First-principles data

1. CsF3H2 in No. 44: r2SCAN meta-GGA density 2.68 g/cm³, cohesive energy 3.51 eV/atom
2. PbO in P4/nmm: r2SCAN+rVV10 static dielectric constant 16; vs experiment: static permittivity = 25.9 (tetragonal)
3. CsCl-type CaTl in Pm-3m: DFT (PBEsol) volume 28 Å³ per atom; vs experiment: volume = 28.47 Å³/atom (diffraction)
4. LaBN2 in Cmc21: r2SCAN meta-GGA (remark: without LO-TO splitting) highest zone-center phonon 1215 cm⁻¹
5. ThCTe in C2/m: vdW-DF3-opt2 magnetic moment 0.0 μB per atom
6. AuLaSb in No. 187: r2SCAN+rVV10 formation energy -1.0 eV per atom
7. BaPtH6 in R-3m: r2SCAN+rVV10 formation energy -0.5 eV per atom
8. I3KRb in No. 8: r2SCAN+rVV10 formation energy -1.3 eV per atom
9. NO4PW in No. 36: r2SCAN meta-GGA formation energy -1.9 eV per atom
10. Cs2S2O7 in P1, gap: HSE06, wavelength: 589, thickness: 500: an independent-particle absorption spectrum (PBEsol, shifted to HSE06's gap) Abbe number 71.5
11. mercurous oxide in No. 2, temperature: 600, doping: 20: r2SCAN meta-GGA conductivity mass with 10²⁰ electrons per cm³ at 600 K 0.43 mₑ, complexity factor with 10²⁰ electrons per cm³ at 600 K 1.5, peak power factor with electrons at 600 K for 10 fs along the best axis 21.7 μW/(cm K²), conductivity mass with 10²⁰ holes per cm³ at 600 K 0.69 mₑ, complexity factor with 10²⁰ holes per cm³ at 600 K 9.1, peak power factor with holes at 600 K for 10 fs along the best axis 133.0 μW/(cm K²)
12. N2NaSb in No. 122, no spin: r2SCAN meta-GGA computed least direct gap 1.81 eV
13. GaNSr in No. 129: DFT (PBEsol) ratio of the highest to the lowest resistivity by direction 3.69, phonon-limited resistivity at 300 K along the best direction 21.84 μΩ cm, resistivity at 300 K of a square wire 8 nm wide 37.9 μΩ cm, Drude lifetime of the electrons at 300 K 14.5 fs, plasma energy in PBEsol 3.42 eV, phonon-limited resistivity at 77 K by Ziman's formula 5.33 μΩ cm
14. GaAsBr in P-3m1: r2SCAN+rVV10 formation energy -0.6 eV per atom
15. indium antimonate in No. 65: a calculation of effective masses (r2SCAN on HSE06's structure, without spin-orbit coupling) hole mass in the lightest direction 1.24 mₑ, hole mass in the heaviest direction 2.29 mₑ, holes' distance to the next band at their edge 0.53 eV, least vertical distance from the electrons' band to the next, near its edge, in r2SCAN 3.90 eV, holes' least distance to the next band, among the states near their edge 0.42 eV
16. Ruddlesden-Popper Sr2TiO4 in I4/mmm: r2SCAN+rVV10 electron effective mass 0.67 electron masses
17. LiS2Sb in No. 36: r2SCAN+rVV10 (remark: without LO-TO splitting) highest zone-center phonon 339 cm⁻¹
18. Ag2NaSbTe4 in No. 123: r2SCAN+rVV10 computed band gap 0.0 eV
19. Ca2CuH6Rh in No. 225: r2SCAN meta-GGA volume 10 Å³ per atom
20. RuTcV2 in No. 225: r2SCAN meta-GGA volume 13 Å³ per atom
21. B2Mg2Pd in No. 187: r2SCAN meta-GGA logarithmic mean energy of the phonons that couple in r2SCAN 40.6 meV, London penetration depth without defects in r2SCAN 42 nm, coherence length without defects in r2SCAN 345 nm, spread of the superconducting gap over the Fermi surface in r2SCAN 364 %, product of λ and the phonons' mean square energy in r2SCAN 1655 meV²
22. ScIrSn4 in I4/mcm: r2SCAN meta-GGA mean absorption of a small sphere in water from 700 to 1350 nm 4.7 μm² per μm³, mean absorption of a small sphere in water from 400 to 700 nm 12.2 μm² per μm³
23. H3Ta2W in No. 66: r2SCAN meta-GGA volume 10 Å³ per atom
24. Pd5InSi in P4/mmm: DFT (PBEsol) phonon-limited resistivity at 300 K along the best direction 7.51 μΩ cm, ratio of the highest to the lowest resistivity by direction 1.11, phonon-limited resistivity at 77 K by Ziman's formula 1.43 μΩ cm, rise of the phonon-limited resistivity with temperature at 300 K 0.36 % per K, Drude lifetime of the electrons at 300 K 23.3 fs, plasma energy in PBEsol 5.11 eV
25. B2C4Ca in No. 38: r2SCAN, Reuss's bound at 300 K Reuss bulk modulus at 300 K by r2SCAN 112.9 GPa
26. AuSc2GeTe5 in P2/m: r2SCAN meta-GGA electronic permittivity 13.81
27. Al2BaI6Te in No. 9: r2SCAN+rVV10 computed least direct gap 3.45 eV
28. CrSeCl in Pmma: r2SCAN+rVV10 magnetic moment 0.0 μB per atom
29. I4ScZr in No. 8: r2SCAN+rVV10 formation energy -1.2 eV per atom
30. NaTl2Y in No. 123: r2SCAN meta-GGA volume 26 Å³ per atom
31. AuCsK3Sb in No. 63: r2SCAN meta-GGA volume 38 Å³ per atom
32. spinel Lu2MgSe4: r2SCAN meta-GGA electronic permittivity 5.71